Simulation summary

YPt2Zn3 (space group Imm2)
functional: r2SCAN meta-GGA
electrical resistivity at 300 K: 31.6 micro-ohm cm

YRhH6 (space group R-3m)
functional: PET-MAD-S 1.6 (machine-learned potential)
volume per atom: 8.4 Å3/atom

Ba2SrZn (space group P4mm)
functional: PBEsol+D3(BJ)+SOC
near-Fermi-level density of states (DOS, window half-width ≈ 0.2 eV): 1.245 states/eV per atom
average Fermi velocity: 3.060 10⁵ m/s

TiIrGe (space group F-43m)
functional: HSE06 hybrid DFT
computed band gap: 0.00 eV
measured: TiIrGe (Pnma): band gap 0 eV (a metal, no gap)

ordered NbW0.5Mo0.5 (space group F-43m)
functional: HSE06 hybrid DFT
near-Fermi-level density of states (DOS, window half-width ≈ 0.2 eV): 0.590 states/eV per atom
average Fermi velocity: 8.222 10⁵ m/s

Co6Zn3Si2Ge (space group Cmmm)
functional: DFT (PBEsol)
remark: doubtful: it relaxed to a cell whose proportions differ from the given one's by over 8%
near-Fermi-level density of states (DOS, window half-width ≈ 0.4 eV): 0.549 states/eV per atom
Hill-averaged shear modulus GH: 70.27 GPa
Young's modulus (Voigt–Reuss–Hill average): 188.9 GPa
maximum zone-centre phonon frequency ω_max of the modelled cell: 382.4 cm⁻¹
energy of mixing ΔE_mix (reference states: Co2ZnSi and Co2ZnGe, both in space group P4/mmm): 10.27 meV/atom
Poisson's ratio (Voigt–Reuss–Hill average): 0.344

TaCu (space group Cmcm)
functional: HSE06 hybrid DFT
remark: without LO-TO splitting
highest optical phonon frequency at Γ: 244 cm⁻¹

Cu2MgSiS2Te2 (space group Fmm2)
functional: HSE12+SOC
vt (polycrystal): 2.387 km s⁻¹
Debye temperature ΘD from the average sound velocity: 279.2 K

Hg3ZnSe4 (space group R3m), -1% biaxial strain in the (11-20) plane
functional: MACE-MPA-0 (machine-learned potential)
strain energy: 1.288 meV/atom
mean biaxial stress (tension positive): -0.708 GPa

NaBi2 (space group Fd-3m)
functional: MACE-MPA-0 (machine-learned potential)
volume per atom: 34.1 Å3/atom

Mg3Pb2HgS6 (space group P3m1), on the lattice of Mg3Cd2HgS6
functional: r2SCAN meta-GGA
remark: without LO-TO splitting
highest optical phonon frequency at Γ: 412 cm⁻¹

Mg2TiO4 (space group P-3m1), +3% shear strain between [1-100] and [0001]
functional: r2SCAN meta-GGA
computed minimum direct band gap: 4.955 eV

TiZr2S2Se4 (space group C2/m), +2.25% biaxial strain in the (010) plane, other dimensions held
functional: rVV10
computed minimum direct band gap: 0.174 eV

Mg2CuSi2 (space group P4/mbm)
functional: r2SCAN+SOC
heat of formation: -0.03 eV atom⁻¹

AgTlGeSe4 (space group I-4)
functional: DFT (PBEsol)
volume per atom: 25.7 Å3/atom

HfTi2FeOs2Al6 (space group Imm2)
functional: vdW-DF-cx
computed band gap: 0.30 eV

RhCu2 (space group Fd-3m)
functional: optPBE-vdW
near-Fermi-level density of states (DOS, window half-width ≈ 0.2 eV): 1.123 states/eV per atom
DOS spin polarization near EF: -52.40 %
highest spin magnetic moment among all atomic sites: 0.507 μ_B

alpha-SnO (space group P4/nmm)
functional: HSE06 hybrid DFT
remark: doubtful
computed band gap: 0.25 eV
measured: band gap 0.7 eV

ordered SnS1.5Se0.5 (space group Ima2), -3% biaxial strain in the (001) plane
functional: DFT-LDA
strain energy: 13.33 meV/atom
mean biaxial stress (tension positive): -3.184 GPa

Sc2AgAl (space group Cmcm), on the lattice of Sc2AgZn
functional: HISS
near-Fermi-level density of states (DOS, window half-width ≈ 0.2 eV): 0.477 states/eV per atom

LaAlO3 (space group P6_3/mmc)
functional: r2SCAN+D3(BJ)
remark: without LO-TO splitting
highest optical phonon frequency at Γ: 923 cm⁻¹

GaBAs2 (space group P3m1), +1.2% biaxial strain in the (0001) plane
functional: HSE03
computed minimum direct band gap: 0.602 eV

Mn2FeAl (space group P4/mmm)
functional: DFT (PBEsol)
near-Fermi-level density of states (DOS, window half-width ≈ 0.2 eV): 0.786 states/eV per atom
average Fermi velocity: 2.579 10⁵ m/s
DOS spin polarization near EF: 8.02 %
Hill-averaged shear modulus GH: 99.49 GPa
Young's modulus (Voigt–Reuss–Hill average): 253.9 GPa
elastic stiffness c11: 358.9 GPa

Cu2CdHfSe2Te2 (space group Fmm2), -0.5% biaxial strain in the (001) plane
functional: r2SCAN meta-GGA
volume per atom: 27.0 Å3/atom